| Formula | Symmetry | Case | Theory | Remark | Volume [Å³ per atom] | expt. |
|---|---|---|---|---|---|---|
| boron(III) bromide | P63/m, No. 176 | - | r2SCAN meta-GGA | - | 29.4 | volume = 30.65 Å³/atom (diffraction) |
| wurtzite cadmium(II) telluride | P63mc, No. 186 | - | DFT (PBE) | - | 35.9 | CdTe (F-43m): volume = 34.01 Å³/atom (diffraction) |
| SrSc2SnO6 | R32, No. 155 | - | MACE-MPA-0 (machine-learned potential) | - | 13.4 | - |
| D022 tantalum trialuminide | - | uniaxially strained by -1% along [110] | r2SCAN meta-GGA | - | 15.5 | unstrained TaAl3 (I4/mmm): volume = 15.75 Å³/atom (293 K, diffraction) |
| AgCu7O4 | P2/m, No. 10 | +0.75% equibiaxial strain in (010) | PET-OMAD-S (machine-learned potential) | - | 13.1 | - |
| Mg4GaSb | R-3m, No. 166 | - | PET-MAD-S 1.6 (machine-learned potential) | - | 24.0 | - |
| cubic rhenium(VI) oxide | - | - | BLYP+U | - | 14.0 | volume = 13.02 Å³/atom (diffraction) |
| AuScSTe | R3m, No. 160 | - | DFT-LDA | - | 24.8 | - |
| In5Al3N8 | P1, No. 1 | - | r2SCAN meta-GGA | - | 13.4 | - |
| AgAlTe2 | P-3m1 | +1.5% biaxial strain in the (0001) plane | PET-OMat-S (machine-learned potential) | - | 25.8 | unstrained AgAlTe2 (I-42d): volume = 29.31 Å³/atom (diffraction) |
| NaNbO3 | Pm-3m | - | DFT (PBEsol) | - | 12.3 | volume = 12.24 Å³/atom (diffraction) |
| RuCo2 | P-3m1, No. 164 | - | DFT (PBEsol) | not the ground state | 11.5 | - |
| MgGeNSb | P3m1, No. 156 | - | MACE-MPA-0 (machine-learned potential) | - | 21.2 | - |
| BaNiS2 | P4/nmm, No. 129 | uniaxially strained by +2% along [110] | vdW-DF2 | - | 24.1 | unstrained BaNiS2 (P4/nmm): volume = 21.82 Å³/atom (diffraction) |
| iron distannide | Fmmm, No. 69 | - | DFT (PBEsol) | - | 18.1 | FeSn2 (I4/mcm): volume = 18.92 Å³/atom (295 K, diffraction) |
| beta-mercury(II) sulfide | F-43m, No. 216 | - | r2SCAN meta-GGA | - | 26.2 | volume = 25.05 Å³/atom (diffraction) |